DFT results

Crystal  Symmetry  Case  Functional  Remark  Highest zone-center phonon frequency [cm⁻¹]  experiment
SiS2  C2221  -  r²SCAN  without LO-TO splitting  564  SiS2 (bulk chain structure of edge-sharing tetrahedra, Ibam): highest zone-centre phonon 630 cm⁻¹ (Raman)
RbKHgP  P63mc  -  HISS  without LO-TO splitting  139  -
Hf2SnSb3  P-4m2  -  PBEsol  without LO-TO splitting  204  -
Mg2BN2Br  C2/c  -  PBEsol  without LO-TO splitting  1733  -
Cu5Si  P-62m  -3% [11-20] uniaxial strain, lateral dimensions fixed  PBEsol  without LO-TO splitting  309  -
W3VCN  Imm2  -  MACE-MPA-0 (machine-learned potential)  without LO-TO splitting  553  -
K2TiBr4Cl2  I4/mmm  -  PET-OMat-S (machine-learned potential)  without LO-TO splitting  340  -
YFe2GeSi  I4mm  +0.75% biaxial strain in the (001) plane  MACE-MPA-0 (machine-learned potential)  without LO-TO splitting  325  -